First-principles data

At the r2SCAN level, GaH2O6P2Rb (P63mc) shows a volume of 12.8 A^3/atom.
At the r2SCAN level, Ca2Pd3Au (R-3m) shows a volume of 19.4 A^3/atom.
According to r2SCAN, Ag2AlF5 (Cmcm) has a volume of 14.3 A^3/atom.
According to r2SCAN+U, BaNiNpO6 (C2) has a volume of 15.6 A^3/atom.
At the r2SCAN level, Ir5Sr2Zn12 (R-3m) shows a volume of 16.6 A^3/atom.
At the r2SCAN+U+rVV10 level, Cl8Ge2MnPb (P-1) shows a volume of 26.9 A^3/atom.
At the r2SCAN level, CaH8Mg2Os (P-3m1) shows a volume of 9.6 A^3/atom.
According to r2SCAN, CFe2Si2Zr2 (C2/m) has a volume of 14.0 A^3/atom.
At the r2SCAN level, AgBaO2 (P4/mmm) shows a volume of 16.7 A^3/atom.
At the r2SCAN+rVV10 level, La2C (Cmce) shows a volume of 27.5 A^3/atom.
At the r2SCAN level, Ce6Mg23P (Fm-3m) shows a volume of 25.6 A^3/atom. Measurements on it find a volume of 25.68 Å³/atom (298 K, diffraction).
At the r2SCAN level, AmClH2O2 (P21/m) shows a volume of 12.5 A^3/atom.
At the r2SCAN+rVV10 level, LiAuIn2Se4 (I-42m) shows a volume of 26.3 A^3/atom.
At the r2SCAN level, AlCoFeMn (F-43m) shows a volume of 11.9 A^3/atom.
At the r2SCAN+rVV10 level, CsNaBaBr4 (P21/m) shows a volume of 38.0 A^3/atom.
At the r2SCAN level, As3Ni4Sn (Imm2) shows a volume of 14.7 A^3/atom.
At the r2SCAN+rVV10 level, Br4F6Ta (P21/c) shows a volume of 19.8 A^3/atom.
According to r2SCAN+rVV10, C11H16BNO4 (P21) has a volume of 8.7 A^3/atom.
At the r2SCAN+rVV10 level, Ag3Cl8Rh (C222) shows a volume of 23.6 A^3/atom.
At the r2SCAN+rVV10 level, AuBrI2Rb (C2/m) shows a volume of 36.9 A^3/atom.
At the r2SCAN level, NaSn (I41/acd) shows a volume of 29.7 A^3/atom. Experimentally, it has a volume of 29.73 Å³/atom (diffraction).
At the r2SCAN level, Y4FeZn (C2/c) shows a volume of 26.1 A^3/atom.
According to r2SCAN+U, F5GaMn (C2/c) has a volume of 12.8 A^3/atom.
At the r2SCAN level, Ga3HfZn3 (R-3m) shows a volume of 17.7 A^3/atom.
At the r2SCAN+rVV10 level, SSn (Cmcm) shows a volume of 30.0 A^3/atom. In the lab, SSn (Pnma) shows a volume of 24.19 Å³/atom (diffraction).
At the r2SCAN+rVV10 level, As4Ba2Sr3 (P21/c) shows a volume of 31.2 A^3/atom.
At the r2SCAN level, HfO12P3V (R3c) shows a volume of 13.9 A^3/atom.
According to r2SCAN, AlAu2Sr (Pnma) has a volume of 22.3 A^3/atom.
According to r2SCAN, HfO3Sr (Imma) has a volume of 13.7 A^3/atom.
At the r2SCAN+U level, CCuNa3O7P (P21/m) shows a volume of 11.4 A^3/atom. Measurements on CCuNa3O7P (P21/m) find a volume of 11.52 Å³/atom (300 K, diffraction).
At the r2SCAN+rVV10 level, As2CdK2Rb2 (R-3m) shows a volume of 39.7 A^3/atom.
According to r2SCAN, GePt4Sr2Zn3 (P-4m2) has a volume of 19.5 A^3/atom.